When RbK5Cl6 (0 1 0) in C2/m, #12 (20.0 Å thin film) is calculated with HSE06@PBE, the electron affinity is 1.19 eV.
When an isolated sheet of CdCl2 in R-3m, #166 (layer count 2) is calculated with WC, the electron affinity is 4.32 eV.
When the (110) surface of TiO2(B) in C2/m (10.7 Å film) is calculated with DFT-PBE, the electron affinity is 4.54 eV. Experiment gives TiO2 (phase not stated) an electron affinity of 4.8 eV (single crystal, (110) face, derived from measured work function minus bulk Fermi level depth, UPS and conductivity).
When a sheet of WSSe in Cm (1 layer) is calculated with r2SCAN+rVV10 (remark: doubtful), the electron affinity is 3.77 eV.
When an isolated sheet of Ge2SSe in Pmc2_1, #26 (layer count 2) is calculated with vdW-DF-cx (remark: doubtful), the electron affinity is 3.43 eV.
When the (11-20) surface of ScGaN2 in P3m1 (6.7 Å film) is calculated with DFT-PBEsol, the electron affinity is 2.48 eV.
We ran DFT (LDA) on Rb2PtI6 (1 1 1) in Fm-3m, #225 (19.3 Å thin film) and found that its electron affinity is 5.16 eV.
We ran DFT (LDA) on B2NP (11-20) in P3m1, #156 (7.2 Å thin film) and found that its electron affinity is 4.18 eV.
We ran DFT-PBEsol on BiSI (0 1 0) in Pnma, #62 (6.2 Å thin film) and found that its electron affinity is 4.26 eV. Experiment gives BiSI (Pnma) an electron affinity of 4.3 eV (film, nanostructure, UPS ionisation energy minus optical gap).
We ran DFT (LDA) on the (100) surface of GeSc2Se2Te2 in Imm2 (8.4 Å film) and found that its electron affinity is 4.37 eV.
We ran DFT-PBEsol on wurtzite CdSe (11-20) in P6_3mc, #186 (6.5 Å thin film) and found that its electron affinity is 4.09 eV. Experiment gives CdSe (P63mc) an electron affinity of 4.95 eV (approximate value).
When an isolated sheet of Bi2Sb2Se2STe3 is calculated with DFT-r2SCAN (remark: doubtful), the electron affinity is 4.56 eV.
When the (11-20) surface of anti-CdCl2-type Cs2O in R-3m (8.3 Å film) is calculated with DFT-r2SCAN, the electron affinity is 0.97 eV. As measured, Cs2O (R-3m) has an electron affinity of 0.6 eV.
We ran DFT-PBE on a neutral Se-on-S antisite (6-fold site) in a sheet of Sc4S3Se3 (supercell of 20 atoms) and found that its electron affinity is 4.94 eV.
When a sheet of Sb2SSeTe in R3m (1 layer) is calculated with PBE+D3(BJ) (remark: doubtful), the electron affinity is 3.98 eV.
We ran HSE06@PBE on thortveitite-type In2Ge2O7 (1 1 0) in C2/m, #12 (5.3 Å thin film) and found that its electron affinity is 5.61 eV.